Computed values

Crystal  Space group  Case  Method  Remark  Result  lab value
wurtz-stannite CZSiS  -  iodine substituting for sulfur (I_S) (site 1 of 3), doped with 6.25% iodine  PBEsol  -  calculated widest band gap in the vicinity of the Fermi level 0.970 eV; calculated gap between the highest occupied and lowest unoccupied levels 0.000 eV  undoped Cu2ZnSiS4 (orthorhombic, wurtzite-derived, Pmn21): band gap = 3.04 eV
AsBa4Ge4Se15Sr4  Cm  -  PBEsol  -  calculated widest band gap in the vicinity of the Fermi level 1.114 eV; calculated gap between the highest occupied and lowest unoccupied levels 0.000 eV  -
chalcopyrite-type ZGP  -  rhodium substituting for zinc (Rh_Zn), doped with 25% rhodium  r2SCAN  -  calculated widest band gap in the vicinity of the Fermi level 0.426 eV; calculated gap between the highest occupied and lowest unoccupied levels 0.000 eV  undoped ZnGeP2 (I-42d): band gap = 2.2 eV
zinc gallium oxide (ZnGa2O4)  I41/amd  molybdenum substituting for zinc (Mo_Zn), substituted fraction x = 1/4  PBEsol  doubtful: the moment doesn't fit the electron count, so bands are partly filled on this k-mesh  calculated widest band gap in the vicinity of the Fermi level 2.289 eV; calculated gap between the highest occupied and lowest unoccupied levels 0.000 eV  -
ordered AlAs0.5Sb0.5  I-42d  gallium substituting for aluminum (Ga_Al), substituted fraction x = 1/20  HISS  -  calculated widest band gap in the vicinity of the Fermi level 2.094 eV; calculated gap between the highest occupied and lowest unoccupied levels 2.094 eV  -
cotunnite-type SnCl2  Pnma  -  SCAN  -  calculated widest band gap in the vicinity of the Fermi level 3.385 eV; calculated gap between the highest occupied and lowest unoccupied levels 3.385 eV  band gap = 3.9 eV (300 K, diffuse reflectance)
Al6As7B  R3m  -  r2SCANh  -  calculated widest band gap in the vicinity of the Fermi level 1.097 eV; calculated gap between the highest occupied and lowest unoccupied levels 1.097 eV  -
AsIn3P2  Pm  -  B1WC  -  calculated widest band gap in the vicinity of the Fermi level 0.980 eV; calculated gap between the highest occupied and lowest unoccupied levels 0.980 eV  -
GeSi3  Pmmn  neutral Si-on-Ge antisite, 32-atom cell  GFN1-xTB (tight binding)  -  calculated widest band gap in the vicinity of the Fermi level 0.348 eV; calculated gap between the highest occupied and lowest unoccupied levels 0.348 eV  -
ordered CsNa1.5Li0.5As  Pm  magnesium substituting for sodium (Mg_Na) (next to 3 As, 1 Li and 2 Na), substituted fraction x = 1/12  HSE06  -  calculated widest band gap in the vicinity of the Fermi level 0.671 eV; calculated gap between the highest occupied and lowest unoccupied levels 0.000 eV  -
MgCd2Zn3Te6  Pm  Ga substituting for Zn (site 3 of 3), 1 in 12  HSE06  -  calculated widest band gap in the vicinity of the Fermi level 1.044 eV; largest atomic spin magnetic moment 0.190 μB  -
CdHg2S3  Cm  neutral antisite mercury on the cadmium sublattice (Hg_Cd), cell size N_atoms = 30  HSE06  -  calculated widest band gap in the vicinity of the Fermi level 0.858 eV; calculated gap between the highest occupied and lowest unoccupied levels 0.858 eV  -
hexagonal InGaO3  P63/mmc  Al substituting for Ga, 7.14% Al  HSE06  -  calculated widest band gap in the vicinity of the Fermi level 3.350 eV; calculated gap between the highest occupied and lowest unoccupied levels 3.350 eV  undoped InGaO3 (β-Ga2O3 type, C2/m): band gap = 3.3 eV (approximate)
Cl2MgO8  P21/c  -  HSE06  -  calculated widest band gap in the vicinity of the Fermi level 7.873 eV; calculated gap between the highest occupied and lowest unoccupied levels 7.873 eV  -
MgPb3Sn2Te6  P-1  neutral tellurium monovacancy (V_Te) (next to 3 Pb and 3 Sn), cell size N_atoms = 36  HSE06  -  calculated widest band gap in the vicinity of the Fermi level 0.517 eV; calculated gap between the highest occupied and lowest unoccupied levels 0.517 eV  -
MgZn2O3  Pmn21  -  mBEEF  -  calculated widest band gap in the vicinity of the Fermi level 1.962 eV; calculated gap between the highest occupied and lowest unoccupied levels 1.962 eV  MgZn2O3 (alloy, P63mc): band gap = 3.99 eV (film, optical transmission)
IrRbTe2  R-3m  cobalt substituting for iridium (Co_Ir), substituted fraction x = 1/7  LDA  -  calculated widest band gap in the vicinity of the Fermi level 0.518 eV; calculated gap between the highest occupied and lowest unoccupied levels 0.518 eV  -
Ni4Sb4TiZr2  I-42m  -  r2SCAN  -  calculated widest band gap in the vicinity of the Fermi level 0.647 eV; calculated gap between the highest occupied and lowest unoccupied levels 0.647 eV  -
MoSSe  P3m1  arsenic substituting for selenium (As_Se) (site 1 of 3), doped with 8.33% arsenic  r2SCAN+D3(BJ)  doubtful: the moment doesn't fit the electron count, so bands are partly filled on this k-mesh  calculated widest band gap in the vicinity of the Fermi level 0.352 eV; calculated gap between the highest occupied and lowest unoccupied levels 0.000 eV  MoSSe (Janus 1H monolayer, P3m1): optical gap = 1.75 eV (monolayer, 77 K, photoluminescence)
Cr3AgO8  P-1  Mo substituting for Cr (6-fold site), 1 in 9  r2SCANh  doubtful  calculated widest band gap in the vicinity of the Fermi level 0.822 eV  -
open-framework elemental silicon (Si24)  -  niobium on a lattice site (Nb_Si) (site 2 of 3), substituted fraction x = 1/36  HISS  -  calculated widest band gap in the vicinity of the Fermi level 1.041 eV; calculated gap between the highest occupied and lowest unoccupied levels 1.041 eV; net μ_spin per cell 1 μB; largest atomic spin magnetic moment 0.714 μB  undoped Si (Cmcm): band gap = 1.29 eV (powder, optical absorption edge)
Al2InN3  R3  neutral antisite aluminum on the indium sublattice (Al_In) (site 2 of 2), cell size N_atoms = 24  TASK  -  calculated widest band gap in the vicinity of the Fermi level 3.249 eV; calculated gap between the highest occupied and lowest unoccupied levels 3.249 eV  -
Mg2SiO4  Cmc21  Zr substituting for Mg (4-fold site), 1 in 12  HSEsol  -  calculated widest band gap in the vicinity of the Fermi level 5.328 eV; calculated gap between the highest occupied and lowest unoccupied levels 0.801 eV; net μ_spin per cell 2 μB; largest atomic spin magnetic moment 0.905 μB  undoped Mg2SiO4 (forsterite, Pnma): band gap = 8.7 eV (300 K, normal-incidence specular reflectance)
wolframite-type magnesium molybdate  -  vanadium substituting for molybdenum, substituted fraction x = 1/4  HSE06  -  calculated widest band gap in the vicinity of the Fermi level 2.879 eV; calculated gap between the highest occupied and lowest unoccupied levels 0.000 eV; net μ_spin per cell 1 μB; largest atomic spin magnetic moment 0.314 μB  MgMoO4 (C2/m): optical gap = 4.97 eV (the energy at which the edge's Urbach tails converge, from 100 to 500 K, by optical absorption, on a single crystal)